Computed values

We ran SevenNet-0 (machine-learned potential) on ScTaO4 (I4_1md) and found that its volume per atom is 12.2 Å³/atom.

When Li2AgAuPd2O4 (Pmm2) (+2% biaxial strain in the (100) plane) is calculated with PW91 (remark: doubtful: the gap is so narrow that the bands may be inverted), the harmonic mean of the directional hole effective masses is 0.533 m_0.

We ran DFT (r2SCAN) on Ge3Si3N8 (P31c) and found that its length of lattice vector a is 7.957 angstrom, its length of lattice vector c is 5.785 angstrom, its crystal density is 4.336 g cm⁻³ and its average nearest-neighbor distance is 1.760 angstrom.

We ran PET-OMAD-S (machine-learned potential) on RbSrBr2I (P4/mmm) and found that its GH is 7.01 GPa, its Young's modulus (Voigt–Reuss–Hill average) is 18.43 GPa, its elastic tensor component C11 is 44.47 GPa, its elastic tensor component C12 is 5.02 GPa, its elastic tensor component C13 is 3.72 GPa and its elastic tensor component C33 is 35.44 GPa.

When SrMnO3 (Pm-3m) (on the lattice of SrVO3) is calculated with DFT-LDA, the net spin moment is 0.60 Bohr magnetons per atom.

We ran MACE-MPA-0 (machine-learned potential) on Ga5PAs4 (I-4) (remark: without LO-TO splitting) and found that its maximum zone-center phonon frequency (no LO-TO splitting) is 335 cm⁻¹.

When Hf3Si3N8 (C2) (at 5 GPa) is calculated with DFT (PBEsol), the volume per atom is 11.2 Å³/atom.

We ran PBE+D3(BJ) on PbVO3 (P4mm) (spins alternating (001) planes) and found that its net spin moment is 0.00 Bohr magnetons per atom.

We ran mBJ on β-LiGaO2 (-1% biaxial strain in the (010) plane) and found that its calculated Eg^dir is 5.353 eV. In the lab, unstrained LiGaO2 (Pna21) shows a band gap of 5.6 eV (powder, optical band gap).

When NbTa2ReSe8 (P3m1) is calculated with DFT-LDA (remark: doubtful: it includes the strain energy of another functional's geometry), the ΔHf is -0.67 eV per atom.

When CoNi7Al8 (Pmmm) (-1% biaxial strain in the (001) plane) is calculated with DFT (PBE), the electronic density of states near the Fermi level (within about 0.4 eV) is 0.463 states/eV per atom, the spin polarization near EF is -1.76 %, the largest atomic spin magnetic moment is 0.504 μ_B, the total energy per atom referenced to zero strain is 1.191 meV atom⁻¹ and the mean biaxial stress (tension positive) is -1.493 GPa.

We ran hybrid DFT (HSE06) on a freestanding sheet of SnO2 (+2% uniaxial strain in its plane, at right angles to a shortest lattice vector) and found that its ionisation energy is 9.55 eV.